AlGa5InSb7 in R3m was studied in PET-MAD-S 1.6 (machine-learned potential) (remark: without LO-TO splitting), where its highest phonon wavenumber at q = 0 (without LO–TO splitting) equals 317 cm^-1.
CHf3N2 in C2/m was studied in DFT-PBE, where its mean density of states in a window of roughly ±0.4 eV centred on EF equals 0.252 states/eV per atom and its energy difference ΔE with respect to the C2/m arrangement having 44% dissimilar-atom pairs equals -5.109 meV atom⁻¹.
Within LDA (VWN), CuLiS in P63/mmc (under biaxial strain of +3% in the (0001) plane) is found to have an electron effective mass m* of 0.12 m_e.
Within revPBE+D3(BJ), CuAu-ordered Ga0.5Al0.5N (-3% uniaxial deformation along [001], cell otherwise fixed) (remark: without LO-TO splitting) is found to have a highest phonon wavenumber at q = 0 (without LO–TO splitting) of 724 cm^-1.
stannite Cu2HgSiTe4 (under biaxial strain of -1.2% in the (001) plane) was studied in DFT-PBEsol, where its relative change in the (001) interplanar spacing equals 1.540 %.
When unstrained GeS0.5Se0.5 (alloy, Pnma) is measured, the band gap is 1.38 eV (polarised absorption and photoreflectance). Within HSE06@PBE, ordered GeS0.5Se0.5 in P21/m (under biaxial strain of +3.6% in the (001) plane) is found to have a calculated bandgap energy of 1.63 eV.
CoGe4Pt3 in Pm (under biaxial strain of +0.75% in the (001) plane) was studied in DFT-PBE (remark: doubtful: the average over energy may be far from the value at the Fermi level itself, and can even change the other way), where its mean density of states in a window of roughly ±0.2 eV centred on EF equals 0.365 states/eV per atom.
Within RPBE+D3, Cd3O8Sn3Zn2 in P4mm is found to have a mean density of states in a window of roughly ±0.4 eV centred on EF of 0.166 states/eV per atom.
Within PBE+D3(BJ), ordered W0.75Mo0.25S2 in Imm2 ((010) plane strained biaxially by +1.6%, remaining dimensions unchanged) is found to have an electron effective mass m* of 0.56 m_e.
ScZnAlO4 in R3m was studied in DFT-PBE (remark: doubtful), where its direction-averaged hole mass mh (harmonic mean) equals 1.732 m_e.
Mn2MoO7Sn in Cm (under biaxial strain of -1% in the (001) plane) was studied in DFT (LDA), where its distance from Sn to its farthest first-shell neighbor equals 2.225 Å and its relative change in the (001) interplanar spacing equals 1.012 %.
Within DFT (r2SCAN), B4ReTh in Cmmm (under biaxial strain of -1% in the (001) plane) is found to have a mean density of states in a window of roughly ±0.4 eV centred on EF of 0.222 states/eV per atom, a strain energy of 3.743 meV atom⁻¹ and an average of the two in-plane principal stresses (tension taken as positive) of -5.547 GPa.
As measured, NNb (hexagonal) has a Young's modulus of 480 GPa. As measured, NNb (phase not stated) has a shear modulus of 156 GPa (isotropic average). NNb in I41md was studied in SevenNet-0 (machine-learned potential), where its GH equals 144.3 GPa, its Young's modulus E in the Hill approximation equals 374.6 GPa, its elastic stiffness coefficient c11 equals 558.5 GPa, its elastic stiffness coefficient c12 equals 214.7 GPa, its elastic stiffness coefficient c13 equals 195.2 GPa and its elastic stiffness coefficient c33 equals 470.6 GPa.
Cs2Ge3I9Rb in P-3m1 was studied in DFT-PBEsol, where its calculated direct gap Eg,dir equals 0.575 eV.
SrCaHf2O6 in P4/mmm (on the lattice of SrPbHf2O6) was studied in SevenNet-0+D3(BJ) (machine-learned potential), where its lowest zone-centre optic mode frequency (negative when imaginary) equals -129.2 cm^-1.
When PtMn (P4/mmm) is measured, the ordered moment is 4.3 μB (for Mn, atomically ordered). B2 PtMn in Pm-3m was studied in DFT (r2SCAN) (remark: not the ground state), where its mean density of states in a window of roughly ±0.2 eV centred on EF equals 0.446 states/eV per atom, its mean carrier speed at the Fermi energy equals 7.362 10⁵ m/s, its electron spin polarization in an energy window around EF equals -31.51 %, its max. atomic spin moment ms equals 4.101 μ_B and its energy per atom referenced to the P4/mmm structure equals 19.84 meV atom⁻¹.
Within hybrid DFT (HSE06), a sheet of Ge4S5Se3 (on the lattice of Sn4S5Se3) (remark: doubtful) is found to have an ionization potential of 6.81 eV.
Within DFT (r2SCAN), YScAlN3 in Imm2 (+3.6% biaxial strain in the (001) plane, other dimensions held) (remark: doubtful) is found to have an electron effective mass m* of 0.36 m_e.
MoSi2-type FeAl2 in I4/mmm was studied in DFT-PBE, where its elastic stiffness coefficient c44 equals 166.9 GPa, its ν_VRH equals 0.197, its longitudinal wave velocity of the polycrystalline aggregate equals 7.902 km s⁻¹, its polycrystalline shear wave velocity equals 4.855 km s⁻¹ and its ΘD (elastic) equals 682.2 K.
Co2Fe5NiPt2 in P4/mmm (uniaxial strain ∥ [110]: -1%) was studied in DFT-PBEsol, where its magnetization M equals 1.81 Bohr magnetons per atom.
ordered Si0.5Ge0.25Sn0.25 in P3m1 (under biaxial strain of +2.4% in the (11-20) plane) was studied in DFT-PBEsol, where its atomic volume equals 24.4 Å³ per atom.
Fe4O7SrY in C2 was studied in DFT (r2SCAN), where its calculated gap between occupied and unoccupied bands at the sampled k-points (may overestimate the band gap, reported as 0 below 0.1 eV) equals 0.19 eV.
In the lab, unstrained TiO2 (phase not stated) shows a band gap of 3.0 eV (bulk). Within DFT-PBEsol, TiO2 in Fm-3m (on the lattice of HfO2) is found to have a calculated bandgap energy of 0.99 eV.
In experiments on unstrained BN (hexagonal, P63/mmc), the highest zone-centre phonon is 1370 cm⁻¹ (Lorentz oscillator parameters from literature infrared data). w-BN in P63mc (+1.5% biaxial strain in the (0001) plane, other dimensions held) was studied in GFN1-xTB (tight binding) (remark: without LO-TO splitting), where its highest phonon wavenumber at q = 0 (without LO–TO splitting) equals 1016 cm^-1.